r2SCAN+rVV10 run on Nd4As3S (I4/mmm) (remark: 4f moments left out) finished: net magnetic moment μ = 0.00 μB per atom
r²SCAN run on TmNbO4 (C2/c) finished: cell volume per atom = 11.8 Å3/atom
r2SCAN+rVV10 run on Zr5Sn4 (P6_3/mcm) finished: formation energy = -0.69 eV/atom
G0W0@r2SCAN run on zinc-blende BP finished: quasi-particle gap from single-shot GW = 2.15 eV; vs measured: band gap = 2.0 eV (zinc blende)
r2SCAN+rVV10 run on SrBe(AsO4)F(0 1 0) surface (Cc), atoms: as cut finished: semilocal ionisation potential IP = E_vac − E_V = 7.28 eV, electron affinity at the semilocal level = 2.05 eV
r²SCAN run on Hf2GaN (P6_3/mmc), Mo at infinite dilution finished: E_sol(Mo) = 0.77 eV, enthalpy of solution of Mo at saturation = 0.92 eV, lattice volume change per dissolved molybdenum atom = 1.6 Å3
r²SCAN run on Co8AuGe8Te7 (P1) finished: mass per unit volume = 8.37 g/cm3, E_hull (compound itself excluded from the hull) = 88 meV per atom, atomization energy per atom = 3.72 eV/atom, N(E_F) = 0.06 per eV per atom
r²SCAN run on WAl(1 1 0) surface (P4/nmm), slab: large finished: adsorption energy of H2O calculated with the r²SCAN functional = -0.58 eV, adsorption energy of NH3 calculated with the r²SCAN functional = -1.02 eV, ΔE_ad(H2O) − ΔE_ad(NH3) from DFT with r²SCAN = 0.44 eV
r2SCAN+rVV10 run on Y5Al3 (P63/mcm) finished: mass per unit volume = 4.00 g/cm3, E_hull (compound itself excluded from the hull) = 44 meV per atom, atomization energy per atom = 4.45 eV/atom, N(E_F) = 0.96 per eV per atom
r²SCAN run on orthorhombic La2CoO4 finished: cell volume per atom = 13.8 Å3/atom; vs measured: volume = 13.50 Å³/atom (diffraction)
r²SCAN run on Pb2Pa2O7 (Cmmm) finished: formation energy = -2.92 eV/atom
r²SCAN run on Nb8Rh23Ir (P4/mmm) finished: shear modulus = 162 GPa, tensile modulus = 407 GPa
r²SCAN run on Sc5SiTe5 (Cm) finished: mass per unit volume = 5.06 g/cm3, E_hull (compound itself excluded from the hull) = 40 meV per atom, atomization energy per atom = 4.58 eV/atom, N(E_F) = 0.26 per eV per atom
r2SCAN+rVV10 run on AgAl3As2Se2(0 0 1) surface (P-4m2) finished: electron affinity at the semilocal level = 3.40 eV, semilocal ionisation potential IP = E_vac − E_V = 5.06 eV
r²SCAN run on Zr5Sn3 (P63/mcm), (11-22) surface finished: surface energy = 1.58 J/m²
GGA-PBEsol run on Hf2TiSi2(1 0 0) surface (P4/mbm) finished: work function φ = 3.89 eV